## Na₂RhGeO₆ (R3, no. 146)
DFT (r2SCAN) results
largest site-resolved magnetic moment: 1.12 Bohr magnetons
μ_0M: 0.00 T
energy change from FM to the most stable non-FM ordering: -38 meV per magnetic atom

## BiSbIBr (C2/m)
r2SCAN+rVV10 results
V/N: 36 Å^3/atom

## Na₄VO₄F (P2₁, no. 4)
DFT-PBE results
calculated density: 2.40 g/cm3
ΔE vs. competing phases: 12 meV per atom
E_coh: 4.61 eV atom⁻¹

## LiCr2N2 (I4/mmm)
DFT (r2SCAN) results
calculated density: 4.58 g/cm3
E_coh: 4.27 eV atom⁻¹
DOS(E_F): 0.222 per eV per atom

## RbAs₄O₆I (P6/mmm, no. 191)
r2SCAN+rVV10 results
calculated E_g (direct): 3.54 eV

## Lu₂Pd₂Pb (P4/mbm, no. 127)
DFT (r2SCAN) results
formation enthalpy: -0.9 eV atom⁻¹

## Fe₂CoPdN (P4/mmm, no. 123)
DFT (r2SCAN) results
magnetization M: 1.6 μ_B/atom

## Zr₂Ir₆C (Fm-3m, no. 225), no spin
DFT (r2SCAN) results
formation enthalpy: -0.7 eV atom⁻¹

## oP10-chromium tetraboride
DFT (r2SCAN) results
V/N: 7 Å^3/atom
measured: CrB4 (Immm): volume 7.48 Å³/atom (293 K, diffraction)

## KCu₃O₄ (P4/mmm, no. 123)
a study of an altermagnet's splitting in HSE06 (with r2SCAN's k-mesh correction) results
remark: from a coarse k-mesh
HSE06-calculated average altermagnetic (AM) splitting of opposite-spin bands: 0.091 eV

## orthorhombic BaI2 (Pnma)
hybrid DFT (HSE06) results
calculated E_g (direct): 4.19 eV

## ThZrN₂Se (P3m1, no. 156)
DFT (r2SCAN) results
calculated E_g (direct): 1.88 eV